Calculated properties

phase III potassium nitrate, +3% uniaxial strain along [1-100], other dimensions held by HSE06@PBE => calculated direct gap E$_{g}$,dir 5.093 eV
Ga$_{5}$AlP$_{6}$ (P3m1, No. 156), -0.5% uniaxial strain along [1-100] by PBEsol => calculated direct gap E$_{g}$,dir 1.330 eV
cubic CsSnBr3 (Pm-3m), -1.2% biaxial strain in the (111) plane by GW (G0W0 from PBE) => calculated direct gap E$_{g}$,dir 0.758 eV
ordered Si$_{0.5}$Ge$_{0.5}$O$_{2}$ (Cmmm, No. 65) by rSCAN => calculated direct gap E$_{g}$,dir 3.870 eV
InGaAlP$_{3}$ (P3m1, No. 156), +2.25% biaxial strain in the (11-20) plane by PBEsol => calculated direct gap E$_{g}$,dir 0.882 eV
ordered WS$_{0.75}$Se$_{1.25}$ (Cm, No. 8), Cm order with 40% unlike pairs by PBE0@PBE => calculated direct gap E$_{g}$,dir 2.506 eV
Ba$_{2}$PbWO$_{6}$ (I4/m, No. 87), on the lattice of Ba2CaWO6 by HSE06@PBE => calculated direct gap E$_{g}$,dir 2.685 eV
SrLuCuS$_{3}$ (Cmcm, No. 63), -1.5% biaxial strain in the (001) plane by PBE => calculated direct gap E$_{g}$,dir 1.478 eV
LaYGa$_{2}$O$_{6}$ (P3m1, No. 156) by HSE06 => calculated direct gap E$_{g}$,dir 2.675 eV
LaLuAl$_{2}$O$_{6}$ (I$\bar{4}$2m, No. 121) by HSE06@PBE => calculated direct gap E$_{g}$,dir 5.584 eV
CdMgZn2Te4 (Pmm2) by HSE06@PBE => calculated direct gap E$_{g}$,dir 1.865 eV
Si$_{2}$CO$_{6}$ (C2, No. 5) by LDA => calculated direct gap E$_{g}$,dir 6.438 eV
CaSrHf2O6 (P4/mmm), at 3 GPa by HSE06@PBE => calculated direct gap E$_{g}$,dir 5.901 eV
ordered InTe$_{0.5}$Se$_{0.5}$, 2D sheet, +2% uniaxial strain in its plane, at right angles to a shortest lattice vector, other dimensions held by LDA => calculated direct gap E$_{g}$,dir 1.054 eV
Au$_{2}$BiAsO$_{8}$ (C2, No. 5) by PBEsol => calculated direct gap E$_{g}$,dir 1.098 eV
CsBiSeTe (Pmm2) by PBE (remark: doubtful: the gap is so narrow that the bands may be crossed or inverted) => calculated direct gap E$_{g}$,dir 0.568 eV
stannite-type CuZn$_{2}$InS$_{4}$ by PBEsol => calculated direct gap E$_{g}$,dir 0.790 eV
InGa$_{5}$N$_{6}$ (P3m1, No. 156) by B3LYP => calculated direct gap E$_{g}$,dir 2.398 eV
MgCdZnS$_{3}$ (P3m1, No. 156), +2.4% biaxial strain in the (0001) plane by HSE06@PBE => calculated direct gap E$_{g}$,dir 2.514 eV
Al3AsP2 (P3m1) by GW (G0W0 from PBE) => calculated direct gap E$_{g}$,dir 3.156 eV
wurtzite zinc oxide, +1.5% uniaxial strain along [0001] by PBEsol => calculated direct gap E$_{g}$,dir 0.658 eV; vs lab value: unstrained ZnO (P63mc): band gap 3.3 eV (298 K)
Pb$_{2}$SbNbO$_{6}$ (Amm2, No. 38), -1% biaxial strain in the (010) plane by LAK => calculated direct gap E$_{g}$,dir 1.844 eV
InGaN2 (P-4m2) by HSE06@PBE => calculated direct gap E$_{g}$,dir 1.347 eV; vs lab value: In0.5Ga0.5N (alloy, wurtzite, P63mc): band gap 1.75 eV (film, 295 K, optical absorption)
RbLiCd2Cl6 (P4/mmm), at 3 GPa by r2SCAN => calculated direct gap E$_{g}$,dir 3.554 eV